Computed values

ZrSiS (P4/nmm); r2SCAN0; mean atomic volume: 16.9 Å³/atom; vs observed: volume 16.95 Å³/atom (diffraction)
Zr$_2$SnC MAX phase; r2SCAN0; mean atomic volume: 17.8 Å³/atom
Pb$_2$NbO$_2$(SeO$_3$)$_2$Cl (P2$_1$); BLYP; mean atomic volume: 18.9 Å³/atom; vs observed: volume 16.40 Å³/atom (293 K, diffraction)
tetragonal CsAuBr3 perovskite (I4/mmm); HSEsol; mean atomic volume: 34.0 Å³/atom
orthorhombic Sb$_2$Se$_3$ (Pnma); B3LYP; mean atomic volume: 35.1 Å³/atom; vs observed: volume 26.92 Å³/atom (diffraction)
strontium boride SrB$_6$ (Pm$\bar{3}$m); LAK; mean atomic volume: 10.6 Å³/atom
EuCd2P2 (P-3m1); HSEsol; mean atomic volume: 22.7 Å³/atom
titanium nickel oxide Ti$_4$Ni$_2$O (Fd$\bar{3}$m); r2SCAN0; mean atomic volume: 12.7 Å³/atom; vs observed: volume 12.98 Å³/atom (diffraction)
monoclinic GeP (C2/m); HSE06 hybrid DFT (remark: it relaxed far from the starting structure); mean atomic volume: 24.0 Å³/atom; vs observed: volume 20.75 Å³/atom (90 K, diffraction)
ilmenite NiTiO$_3$ (R$\bar{3}$); revTPSS; mean atomic volume: 10.0 Å³/atom; vs observed: volume 10.11 Å³/atom (diffraction)
CaFeSi$_2$O$_6$ (C2/c); DFT (PBE); mean atomic volume: 11.5 Å³/atom; vs observed: volume 11.27 Å³/atom (297 K, diffraction)
BaV$_2$O$_5$(SeO$_3$) (Pnma); SCAN; mean atomic volume: 14.0 Å³/atom; vs observed: volume 14.02 Å³/atom (296 K, diffraction)